C4H6N4O3S2 (P-1): calculated and measured properties

### Volume
| source | value | notes |
|---|---|---|
| expt. | 10.81 Å³/atom | 100 K, diffraction |
| HSE06+D3 | 10.75 Å³/atom | calculated |
| HSE06+D3(BJ) | 10.74 Å³/atom | calculated |
| PET-MAD-S 1.6+D3(BJ) (machine-learned potential) | 10.55 Å³/atom | calculated |
| r2SCAN+D3(BJ) | 10.46 Å³/atom | calculated |
| r2SCAN+D4 | 10.53 Å³/atom | calculated |
| r2SCAN+rVV10 | 10.33 Å³/atom | calculated |
| rVV10 | 10.58 Å³/atom | calculated |
| r2SCAN+D3(BJ)-ATM | 10.58 Å³/atom | calculated |
| SevenNet-l3i5+D3(BJ) (machine-learned potential) | 10.68 Å³/atom | calculated |